Simulation summary

Q: What does DFT (r2SCAN) give for Al12 Ni1 in No. 204?
A: The imaginary part of the dielectric constant due to interband transitions at 3 eV is 14 and the imaginary part of the dielectric constant due to interband transitions at 5 eV is 3.0.

Task: estimate the r²SCAN+U result for F7 Mn6 O5 in No. 5.
Answer: elastic tensor component C44 46.8 GPa, elastic tensor component C55 56.8 GPa, elastic tensor component C66 39.7 GPa, elastic tensor component C15 6.1 GPa, elastic tensor component C25 47.7 GPa and elastic tensor component C35 27.8 GPa

Q: What does DFT (r2SCAN) give for Cl9 Na1 Rb3 Sc2 in No. 164?
A: The Curie point Tc is 103 K, the T_MFA is 222 K, the Curie-Weiss temperature θCW is 222 K and the magnon bandwidth W is 462 meV.

Q: What does DFT (r2SCAN) give for Zr5Sn in P-62m?
A: The perceptual lightness L* is 81, the colour parameter a* is 2, the b* (CIELAB color) is 3 and the chroma (C*ab) is 3.

Task: estimate the DFT (r2SCAN) result for Au1 La1 Pt4 in No. 216.
Answer: perceptual lightness L* 76, colour parameter a* -2, b* (CIELAB color) -6 and chroma (C*ab) 6

Task: estimate the DFT (r2SCAN) result for Mg2NiPdGa4 in Amm2.
Answer: unscreened intraband plasma energy 5.88 eV, lowest of the three principal unscreened plasma energies 4.66 eV, lowest-energy plasmon 14.54 eV, Q_LSP (−ε′/ε″) at 633 nm 0.28, opaque-surface solar absorptance α_sol 33 % and VLT (10 nm film) 25 %

Task: estimate the hybrid DFT (HSE06) result for In1 O4 Ru1 in No. 14.
Answer: calculated smallest direct gap 1.90 eV

Task: estimate the r²SCAN+rVV10 result for C15H17N3O5 in No. 4.
Answer: electron effective mass mn* (density of states) 11 m0, electron effective density of states (Nc) at 300 K 8.6e+20 per cm³, energy of the next conduction band above the lowest one 0.00 eV, valence-band hole effective mass 7.1 m0, density of states effective mass of holes 8.5 m0 and 300 K effective density of valence-band states NV 6.2e+20 per cm³

Task: estimate the r²SCAN+rVV10 result for C12H9ClN2S in No. 2.
Answer: energy separation ΔE to the next valence band 0.23 eV

Task: estimate the DFT (r2SCAN) result for O8 Rb3 Sc1 V2 in No. 164.
Answer: mh (∥ ab) 3.5 m0 and c-axis hole mass mh,c 3.3 m0

Task: estimate the DFT (r2SCAN) result for Ag2 Pd4 Pt5 in No. 12.
Answer: perceptual lightness L* 86, colour parameter a* 1, b* (CIELAB color) 3 and chroma (C*ab) 3

Task: estimate the r²SCAN+rVV10 result for O2 Sn1 Sr1 in No. 59.
Answer: E_f -2.19 eV per atom

Q: What does DFT (r2SCAN) give for Na2UHfSe4 in P2/m?
A: The E_f is -1.50 eV per atom.

Q: What does hybrid DFT (HSE06) give for Ba4 Br1 Sb1 Se2 in No. 139?
A: The calculated VBM–CBM gap is 1.10 eV.

Task: estimate the r²SCAN+rVV10 result for LiPb2SbTe4 in P2/m.
Answer: convex hull distance ΔE_hull 34 meV atom⁻¹, cohesive energy 3.05 eV per atom, ρ 7.07 g/cm3 and formation energy E_f calculated with spin–orbit coupling (SOC) -0.429 eV per atom

Task: estimate the DFT (r2SCAN) result for Cs2 F6 Hg1 Rb1 in No. 225.
Answer: volume 21.9 Å3/atom

Task: estimate the DFT (r2SCAN) result for Cr1 Ir2 W1 in No. 139.
Answer: density of states at the Fermi energy including spin-orbit interaction 0.62 per eV per atom and E_coh (SOC) 6.20 eV per atom

Task: estimate the DFT (r2SCAN) result for Al4 Au1 Ba2 Ge3 in No. 115.
Answer: 5p orbital population per Ba atom (occupied states) 5.9, band center ε_5p − EF of occupied Ba states -13.97 eV, 5d orbital population per Au atom (occupied states) 9.6, band center ε_5d − EF of occupied Au states -5.26 eV, 3p orbital population per Al atom (occupied states) 2.1 and band center ε_3p − EF of occupied Al states -4.12 eV

Q: What does r²SCAN+U give for Cr3 Ga1 Mn2 O8 in No. 166?
A: The E_f is -2.29 eV per atom.

Task: estimate the r²SCAN+rVV10 result for Bi1 Cs1 S2 in No. 166.
Answer: calculated Eg^dir (with SOC) 1.45 eV
Experimentally, Bi1 Cs1 S2 (β, CsSbS2 type, P21/c) has a band gap of 1.43 eV.

Q: What does DFT (r2SCAN) give for Ba2 Cu4 Ge3 In1 in No. 115?
A: The bandwidth of hyperbolic dispersion is 0.00 eV and the mean imaginary dielectric constant ε₂ due to interband transitions at wavelengths of 800 to 2500 nm is 27.

Q: What does DFT (r2SCAN) give for Ca3 Mg1 Pd8 in No. 160?
A: The mean Bader charge on calcium atoms is 1.38 e, the mean Bader charge on magnesium atoms is 1.52 e and the mean Bader charge on palladium atoms is -0.71 e.

Q: What does r²SCAN shifted to the HSE06 gap + SOC give for Ag1 Bi2 Cs5 in No. 166?
A: The calculated optical absorption onset relative to Eg is 0.52 eV, the energy at which direct absorption first reaches 10 per micrometre is 1.63 eV, the α_direct at λ = 589 nm is 26 per μm and the η_max of an ideal 0.5 μm thick solar cell (direct transitions only) is 17.1 %.

Q: What does DFT (r2SCAN) give for Be1 Fe1 Si1 in No. 43?
A: The volume is 9.6 Å3/atom.

Q: What does DFT (r2SCAN) give for Ni1 Pd1 Pt1 Rh1 in No. 119?
A: The density of states at the Fermi energy including spin-orbit interaction is 1.04 per eV per atom.

Task: estimate the r²SCAN+rVV10 shifted to the HSE06 gap result for C4H10ClNO3 in No. 4.
Answer: a-axis refractive index at 589 nm 1.51, RI (λ = 589 nm, ⊥ ab plane) 1.54 and refractive index at 589 nm for light polarized along b 1.57

Q: What does r²SCAN+rVV10 give for Ce1 Na2 Pa2 Se6 in No. 12?
A: The 5d orbital population per Ce atom (occupied states) is 1.7, the 4f orbital population per Ce atom (occupied states) is 1.2, the band center ε_4f − EF of occupied Ce states is -0.77 eV, the 6d orbital population per Pa atom (occupied states) is 2.4, the 5f orbital population per Pa atom (occupied states) is 1.9 and the band center ε_5f − EF of occupied Pa states is -1.18 eV.

Q: What does hybrid DFT (HSE06) give for Br3 H2 K3 in No. 12?
A: The calculated smallest direct gap is 6.00 eV, the calculated energy gap including spin-orbit interaction is 5.82 eV and the calculated Eg^dir (with SOC) is 5.84 eV.

Q: What does r²SCAN+rVV10 give for Cs1 La1 Mg1 Se3 in No. 63?
A: The electron mass parallel to the a-axis is 0.45 m0, the electron effective mass me* along the c direction is 1.2 m0 and the me* along b is 1.2 m0.

Q: What does r²SCAN+rVV10 give for La1 Sb1 Y1 in No. 139?
A: The unscreened intraband plasma energy is 2.68 eV, the lowest of the three principal unscreened plasma energies is 1.75 eV, the lowest-energy plasmon is 13.34 eV, the opaque-surface solar absorptance α_sol is 57 %, the VLT (10 nm film) is 44 % and the bandwidth of hyperbolic dispersion is 0.00 eV.

Task: estimate the DFT (r2SCAN) result for Pt1 Zn5 in No. 12.
Answer: 5d orbital population per Pt atom (occupied states) 9.4, band center ε_5d − EF of occupied Pt states -3.80 eV, 3d orbital population per Zn atom (occupied states) 10 and band center ε_3d − EF of occupied Zn states -7.93 eV

Task: estimate the DFT (r2SCAN) result for C2 Cs2 O4 in No. 14.
Answer: volume 19.4 Å3/atom
In the lab, it shows a volume of 19.46 Å³/atom (diffraction).